CsMnBr3 (P63/mmc): theory against experiment

Density: calculated: r2SCAN 4.29 g/cm³; r2SCAN+U 4.21 g/cm³; r2SCAN+rVV10 4.5 g/cm³; r2SCAN+U+rVV10 4.42 g/cm³; PBE 4.11 g/cm³ | experiment: 4.34 g/cm³ (CsNiCl3 type, X-ray density)
C33: calculated: PBE 33.4 GPa; optB88-vdW 42.4 GPa; r2SCAN+U+rVV10 46 GPa; vdW-DF2 36.5 GPa; r2SCAN0 41.8 GPa; HSE06 36.5 GPa; r2SCAN+D4 43.7 GPa; PBEsol 39.6 GPa; HSEsol 40.6 GPa; optB86b-vdW 42.9 GPa; LDA 49 GPa; PBE0 36.5 GPa; r2SCAN 40.8 GPa; revPBE 28.5 GPa | experiment: 39.3 GPa (single crystal, 298 K, ultrasonic phase comparison)
Lattice constant a: calculated: PBE0 7.786 Å; HSEsol 7.602 Å; r2SCAN+U+rVV10 7.566 Å; PBE 7.829 Å; PBE+U 7.852 Å; PBEsol 7.54 Å; BEEF-vdW 7.925 Å; r2SCAN 7.688 Å; B3LYP 7.993 Å; LDA 7.334 Å; HSE06+D3 7.556 Å; HSE06 7.804 Å; vdW-DF3-opt2 7.525 Å; rVV10 7.581 Å | experiment: 7.618 Å (CsNiCl3 type); 7.609 Å (CsNiCl3 type)
Lattice constant c: calculated: PBEsol 6.31 Å; vdW-DF3-opt2 6.33 Å; SCAN 6.438 Å; AM05 6.422 Å; PBE0 6.567 Å; vdW-DF-cx 6.341 Å; LDA 6.141 Å; HSE06+D3 6.392 Å; r2SCAN 6.469 Å; BEEF-vdW 6.619 Å; r2SCAN+D4 6.43 Å; PBE 6.514 Å; B3LYP 6.707 Å; HSE06 6.561 Å | experiment: 6.519 Å (CsNiCl3 type); 6.52 Å (CsNiCl3 type)
Volume: calculated: MS2 33.03 Å³/atom; r2SCAN+U+rVV10 32.1 Å³/atom; rVV10 31.89 Å³/atom; PBE 34.57 Å³/atom; PBE0 34.47 Å³/atom; LAK 33.4 Å³/atom; AM05 33.35 Å³/atom; optB88-vdW 31.87 Å³/atom; RPBE 39.21 Å³/atom; HSE06+D3 31.61 Å³/atom; LDA 28.61 Å³/atom; vdW-DF-cx 31.27 Å³/atom; PBEsol 31.07 Å³/atom; r2SCAN 33.13 Å³/atom | experiment: 32.76 Å³/atom (diffraction)
C44: calculated: AM05 1.8 GPa; PBEsol 3.9 GPa; r2SCAN+D4 4 GPa; r2SCAN+U+rVV10 3.9 GPa; r2SCANh 2.4 GPa; optB88-vdW 4.7 GPa; PBE 2.1 GPa; rVV10 4.5 GPa; PBE0 1 GPa; LDA 6.5 GPa; HSE06 1.1 GPa; vdW-DF3-opt2 5.1 GPa; PBE+U 0.8 GPa; r2SCAN 3.1 GPa | experiment: 2.9 GPa (single crystal, 298 K, ultrasonic phase comparison)